{"formula": "Cs2ZnNiF6", "sg": "R-3m", "xc": "HSE", "highest Ni on-site moment magnitude within atom-centered spheres [Bohr magnetons]": 1.77}
{"formula": "K2VBr4", "sg": "Cmmm", "xc": "HSE", "highest V on-site moment magnitude within atom-centered spheres [Bohr magnetons]": 2.63}
{"formula": "CsMnP4O12", "sg": "P21", "xc": "HSE", "highest Mn on-site moment magnitude within atom-centered spheres [Bohr magnetons]": 3.35}
{"formula": "NiWO4", "sg": "P2/c", "lab value": "ordered moment = 2.25 μB (for Ni, by neutron diffraction, on a single crystal)", "xc": "HSE", "highest Ni on-site moment magnitude within atom-centered spheres [Bohr magnetons]": 1.72}
{"formula": "NaMo(SO4)2", "sg": "P-3", "xc": "HSE", "highest Mo on-site moment magnitude within atom-centered spheres [Bohr magnetons]": 1.78}
{"formula": "Ba2Ni7F18", "sg": "P-1", "xc": "HSE", "highest Ni on-site moment magnitude within atom-centered spheres [Bohr magnetons]": 1.76}
{"formula": "Ca2FeNbO6", "sg": "P21/c", "xc": "HSE", "highest Fe on-site moment magnitude within atom-centered spheres [Bohr magnetons]": 4.06}
{"formula": "Cu3Mn(PO4)4", "sg": "Pm", "xc": "HSE", "highest Mn on-site moment magnitude within atom-centered spheres [Bohr magnetons]": 3.28}
{"formula": "K2NaCo2F7", "sg": "C2", "xc": "HSE", "highest Co on-site moment magnitude within atom-centered spheres [Bohr magnetons]": 2.63}
{"formula": "CsRbV2Br8", "sg": "R-3", "xc": "HSE", "highest V on-site moment magnitude within atom-centered spheres [Bohr magnetons]": 1.75}
{"formula": "NiSbO2", "sg": "R-3m", "xc": "HSE", "highest Ni on-site moment magnitude within atom-centered spheres [Bohr magnetons]": 1.69}
{"formula": "Sr3CaRhO6", "sg": "R-3c", "xc": "HSE", "highest Rh on-site moment magnitude within atom-centered spheres [Bohr magnetons]": 0.59}
{"formula": "CaAc3Mn4O12", "sg": "Amm2", "xc": "HSE", "highest Mn on-site moment magnitude within atom-centered spheres [Bohr magnetons]": 3.32}
{"formula": "CrTcO4Cl", "sg": "P-1", "xc": "HSE", "highest Cr on-site moment magnitude within atom-centered spheres [Bohr magnetons]": 2.43, "highest Tc on-site moment magnitude within atom-centered spheres [Bohr magnetons]": 0.40, "highest O on-site moment magnitude within atom-centered spheres [Bohr magnetons]": 0.11}
{"formula": "FeSn2F11", "sg": "Ibam", "xc": "HSE", "highest Fe on-site moment magnitude within atom-centered spheres [Bohr magnetons]": 4.13}
{"formula": "Ag6CoF12", "sg": "P-1", "xc": "HSE", "highest Co on-site moment magnitude within atom-centered spheres [Bohr magnetons]": 3.16, "highest Ag on-site moment magnitude within atom-centered spheres [Bohr magnetons]": 0.46, "highest F on-site moment magnitude within atom-centered spheres [Bohr magnetons]": 0.14}
{"formula": "SrCu2(TeO3)2Cl2", "sg": "P21", "xc": "HSE", "highest Cu on-site moment magnitude within atom-centered spheres [Bohr magnetons]": 0.74}
{"formula": "CoI2F2", "sg": "Cmmm", "xc": "HSE", "highest Co on-site moment magnitude within atom-centered spheres [Bohr magnetons]": 2.80, "highest I on-site moment magnitude within atom-centered spheres [Bohr magnetons]": 0.27, "highest F on-site moment magnitude within atom-centered spheres [Bohr magnetons]": 0.19}
{"formula": "CoPdO4", "sg": "P21/c", "xc": "HSE", "highest Co on-site moment magnitude within atom-centered spheres [Bohr magnetons]": 0.92}
{"formula": "AgCuAlF6", "sg": "P-31c", "xc": "HSE", "highest Cu on-site moment magnitude within atom-centered spheres [Bohr magnetons]": 0.83}
{"formula": "RaPaO3", "sg": "Pnma", "xc": "HSE", "highest Pa on-site moment magnitude within atom-centered spheres [Bohr magnetons]": 0.78}
{"formula": "Sr2CoFeO6", "sg": "I4/mmm", "xc": "HSE", "highest Fe on-site moment magnitude within atom-centered spheres [Bohr magnetons]": 3.25, "highest Co on-site moment magnitude within atom-centered spheres [Bohr magnetons]": 2.64, "highest O on-site moment magnitude within atom-centered spheres [Bohr magnetons]": 0.16}
{"formula": "CH7CuN9", "sg": "C2/c", "xc": "HSE", "highest Cu on-site moment magnitude within atom-centered spheres [Bohr magnetons]": 0.74}
{"formula": "Ni6InP", "sg": "R-3m", "xc": "HSE", "highest Ni on-site moment magnitude within atom-centered spheres [Bohr magnetons]": 0.97}